Computed values

LaNiCu₂ (space group R3m, #160) by DFT (LDA) (remark: doubtful: it includes the strain energy of another functional's geometry) -> formation energy -0.13 eV/atom
UPb₂TeO₈ (space group P2₁/c, #14), neutral missing O atom (site 1 of 4), 24-atom cell, from the pure elements by SevenNet-l3i5 (machine-learned potential) -> formation energy 2.63 eV
Cs2InBiI6 (space group R-3), Pb substituting for Bi, 1 in 4 by DFT (r2SCAN) -> lattice constant a 8.883 Å, lattice constant c 21.47 Å, mean distance from the doped site to its 6 nearest neighbours 3.149 Å, change in volume per atom -1.866 %
YSc4AlN6 (space group Pm), Sn substituting for Sc (site 4 of 4), 1 in 16 by MACE-MPA-0 (machine-learned potential) -> substitution energy 4.64 eV
chalcostibite copper antimony disulfide (space group Pnma, #62), Au dopant on a Cu site, 1 in 8 by hybrid DFT (HSE06) (remark: doubtful: it includes the strain energy of another functional's geometry) -> substitution energy 1.09 eV
BaNi3Ge2 (space group P63/mmc), neutral Ni vacancy (12-fold site), 36-atom cell, from the pure elements by DFT (r2SCAN) -> formation energy 0.80 eV
Ge₂BiGaTe₅ (space group R3m, #160), neutral missing Bi atom, 36-atom cell, from the pure elements by DFT (LDA) (remark: doubtful: it includes the strain energy of another functional's geometry) -> formation energy 1.70 eV
D024 TiPt₃(0001) slab (space group P6₃/mmc, #194), 11.2 Å film by HSEsol -> calculated band gap 0.00 eV
wurtzite manganese telluride(112̄0) slab (space group P6₃mc, #186), 4.4 Å film by DFT (r2SCAN) (remark: not the ground state) -> ionization energy 5.10 eV; vs measured: MnTe (P63mc): ionisation energy 5 eV (film, UPS work function plus XPS valence-band maximum)
BaGa4Al3 (space group P4/mmm) by rev-vdW-DF2 -> density of states within about 0.4 eV of the Fermi level 0.286 states/eV per atom
HfTi₂V₂N₅(001) slab (space group I4/mmm, #139), 10.6 Å film by r2SCAN+SOC -> density of states within about 0.2 eV of the Fermi level 0.603 states/eV per atom
CaHgO₂(112̄0) slab (space group P6₃/mmc, #194), 8.9 Å film by DFT (r2SCAN) -> ionization energy 4.82 eV
ZrMoSeTe3 (space group P3m1) by rVV10 -> density of states within about 0.4 eV of the Fermi level 0.413 states/eV per atom
Hf₃Ti₂TaN₆(010) slab (space group C2/m, #12), 14.0 Å film by r2SCAN+SOC -> density of states within about 0.2 eV of the Fermi level 0.417 states/eV per atom
ScAgSe₂(101̄0) slab (space group P3̄m1, #164), 10.0 Å film by MACE-MPA-0 (machine-learned potential) -> surface energy 0.48 J/m2
CuSiO3 (space group P21/m) by optPBE-vdW (remark: not the ground state) -> largest spin moment on one atom 0.642 μB